## LaCrGe3 [P6_3/mmc], ferromagnetic order
DFT-LDA results
magnetic moment per atom: 0.3 μB/atom
experiment: LaCrGe3 (hexagonal, P63/mmc): saturation moment per atom = 0.25 μB

## Al5Sb4Bi [I-4m2]
GGA-PBE results
density: 4.489 g/cm3
average nearest-neighbor distance ⟨d_NN⟩: 2.708 Å
lattice parameter along the a axis: 4.434 Å
unit-cell edge length c: 31.27 Å
⟨d_NN⟩ (Al site, 4-fold coordination): 2.713 Å

## YSc6AlN8 [Pm]
SevenNet-l3i5 (machine-learned potential) results
bulk modulus K: 190 GPa

## Nb
BLYP results
density of electronic states g(E) within roughly 0.2 eV on either side of the Fermi level: 1.655 states/eV per atom
average Fermi velocity: 5.191 10⁵ m/s

## SnC [R3m], under biaxial strain of -1.5% in the (0001) plane
GGA-PBE results
V/N: 16 A^3/atom

## MgNi3Zn3O8 [R-3m]
r2SCAN meta-GGA results
magnetic moment per atom: 0.3 μB/atom

## SnSi7 [Pmm2], on the lattice of GeSi7
PET-OMAD-S (machine-learned potential) results
remark: without LO-TO splitting
maximum zone-center phonon frequency (no LO-TO splitting): 525 cm-1

## Ba4OBr6 [P6_3mc], -1.5% [0001] uniaxial strain
GGA-PBE results
lattice parameter along the a axis: 10.55 Å
unit-cell edge length c: 7.956 Å
density: 4.520 g/cm3
average nearest-neighbor distance ⟨d_NN⟩: 2.987 Å
d_min(O–first shell): 2.553 Å
longest O bond length in the first coordination shell: 2.575 Å
experiment: unstrained Ba4OBr6 (P63mc): a = 10.301 Å (single crystal, 173 K, single-crystal X-ray diffraction)

## WReSe4 [P-6m2], at 3 GPa
r2SCAN+rVV10 results
density of electronic states g(E) within roughly 0.2 eV on either side of the Fermi level: 0.384 states/eV per atom
spin polarisation near the Fermi level: 36.39 %
largest single-site spin moment (m_max): 0.650 μB

## ZrWN2 [P-6m2], +2% uniaxial strain along [0001]
GGA-PBEsol results
V/N: 11 A^3/atom

## SrAl4 [I4/mmm]
RPBE results
V/N: 23 A^3/atom

## Ti2Ta2Ru5Al [Amm2]
MACE-MPA-0 (machine-learned potential) results
V/N: 15 A^3/atom

## TiYAl2O6 [P-3m1]
GGA-PBEsol results
density of electronic states g(E) within roughly 0.2 eV on either side of the Fermi level: 0.282 states/eV per atom
spin polarisation near the Fermi level: 100 %
largest single-site spin moment (m_max): 0.775 μB

## BaSnCSe [R3m], at 2 GPa
optB88-vdW results
remark: doubtful
density of electronic states g(E) within roughly 0.2 eV on either side of the Fermi level: 0.347 states/eV per atom

## Si2GeN4 [P2_1/m], shear strain of +1.2% between the [100] and [010] directions
GGA-PBE results
electron effective mass: 0.42 m_0

## BiOF [R-3m]
SevenNet-l3i5+D3(BJ) (machine-learned potential) results
relative energy E_rel (reference: P4/nmm structure): 13.13 meV/atom

## Co4HfNbSi4 [Cmmm]
DFT-LDA results
density of electronic states g(E) within roughly 0.2 eV on either side of the Fermi level: 0.472 states/eV per atom

## TaMo5N6 [C2/m], at 2 GPa
GGA-PBEsol results
V/N: 10 A^3/atom

## In2GaAs3 [I-4m2], under biaxial strain of -1.5% in the (001) plane
GGA-PBEsol results
V/N: 26 A^3/atom

## Sc2GaAlO6 [R3]
GW (G0W0 from PBE) results
calculated smallest valence-to-conduction band gap at the same k-point: 6.378 eV

## Na2TaNbO6 [R-3], -3% [0001] uniaxial strain
GW (G0W0 from PBEsol) results
calculated smallest valence-to-conduction band gap at the same k-point: 3.538 eV

## beta-Ge3N4 [P63/m], +0.75% biaxial strain in the (0001) plane
HSE06@PBE results
calculated smallest valence-to-conduction band gap at the same k-point: 3.430 eV

## AgAlTe2 [Amm2], at 2 GPa
rev-vdW-DF2 results
calculated band-gap energy: 0.0 eV
experiment: AgAlTe2 (chalcopyrite, I-42d) at ambient pressure: band gap = 2.27 eV (direct)

## ordered Sc0.8In0.2N [I4/mmm], under biaxial strain of -0.75% in the (001) plane
GGA-PBE results
remark: doubtful: the gap is so narrow that the bands may be inverted
harmonic average of the effective mass of holes over crystal directions: 0.370 m_0

## Co2IrNiAs2 [P-62m], under biaxial strain of +1% in the (0001) plane
GGA-PBE results
lattice strain perpendicular to the (0001) planes: -1.935 %

## stannite Cu2ZnGeTe4
r2SCAN meta-GGA results
Voigt–Reuss–Hill shear modulus: 26.05 GPa
E_Hill: 67.32 GPa
c11: 76.51 GPa
c12: 42.07 GPa
c13: 43.14 GPa
c33: 76.05 GPa

## AuZn3 [P-6m2], at the lattice parameters of AuCu3
AM05 results
density of electronic states g(E) within roughly 0.2 eV on either side of the Fermi level: 0.205 states/eV per atom
average Fermi velocity: 10.51 10⁵ m/s

## ordered RuGe0.5Si0.5 [Pmc2_1]
WC results
density of electronic states g(E) within roughly 0.2 eV on either side of the Fermi level: 0.710 states/eV per atom

## Fe3Co3Pb2C2 [P-4m2]
DFT-LDA results
density of electronic states g(E) within roughly 0.2 eV on either side of the Fermi level: 0.908 states/eV per atom
spin polarisation near the Fermi level: -7.85 %
largest single-site spin moment (m_max): 0.488 μB

## CaCd2As2 [P-3m1], under biaxial strain of -1.5% in the (0001) plane
SevenNet-0 (machine-learned potential) results
remark: without LO-TO splitting
maximum zone-center phonon frequency (no LO-TO splitting): 162 cm-1

## Ru3Pt [P-6m2], under biaxial strain of -1.5% in the (0001) plane
DFT-LDA results
density of electronic states g(E) within roughly 0.2 eV on either side of the Fermi level: 1.004 states/eV per atom
strain energy: 12.87 meV/atom
half-trace of the in-plane stress tensor (compression negative): -10.62 GPa

## ReRh [P4/mmm], +2% [110] uniaxial strain
r2SCAN meta-GGA results
calculated band-gap energy: 0.0 eV